Computed values

formula & symmetry & case & measured & functional & remark & result \\
\hline
CrNiSn & No. 216 & - & - & PBEsol & not the ground state & mean atomic volume 16.0 Å³/atom \\
Sr$_2$MgTe$_3$ & No. 164 & 17% unlike-species pairs, P-3m1 ordering & - & PBEsol & - & mean atomic volume 32.5 Å³/atom \\
C3NH5Cl & - & sheet & - & HSEsol & - & calculated lowest direct bandgap 5.588 eV \\
InGa6P5As2 & R3m & - & - & PBEsol & - & electron effective mass m* 0.08 m_e \\
Ti$_3$Cu$_4$ & No. 139 & - & ordered moment 0.17 μB (single crystal, for Ti, 5 K, single-crystal neutron diffraction) & PBEsol & - & electronic DOS in a window of about ±0.2 eV centered on the Fermi energy 0.534 states/eV per atom; spin polarization near E$_F$ 2.11 %; maximum local spin moment 0.256 μB \\
Pb$_2$Ti$_4$O$_9$F$_2$ & No. 12 & (010) in-plane biaxial strain of -2% & - & optB88-vdW & - & harmonic average of the effective mass of holes over crystal directions 1.640 m_e \\
ZrNb$_2$WC$_4$ & No. 160 & - & - & LDA & - & electronic DOS in a window of about ±0.2 eV centered on the Fermi energy 0.311 states/eV per atom \\
Nb$_2$TaSiGe$_5$ & No. 5 & (001) in-plane biaxial strain of +1.2% & - & PBEsol+DMFT & - & calculated VBM–CBM gap 0.00 eV \\
In$_5$Sb$_3$S & No. 193 & at the lattice parameters of Sc$_5$Sb$_3$S & - & r2SCAN & - & ⟨d$_{NN}$⟩ 2.822 Å; average In-site bond length (first coordination sphere) 2.955 Å \\
2H-TaS2 & P63/mmc & - & - & LDA & - & electronic DOS in a window of about ±0.2 eV centered on the Fermi energy 0.784 states/eV per atom; total-energy difference E − E_P42/mnm -185.0 meV per atom \\
Sc$_5$Rh$_4$Pd & No. 123 & - & - & r2SCAN & - & mean atomic volume 16.9 Å³/atom \\
Ga2TeSe & P-6m2 & P-6m2 order with 0% unlike pairs & - & r²SCANh & doubtful: it includes the strain energy of another functional's geometry & configurational energy relative to the ordered P-6m2 structure containing 33% unlike pairs 0.473 meV per atom \\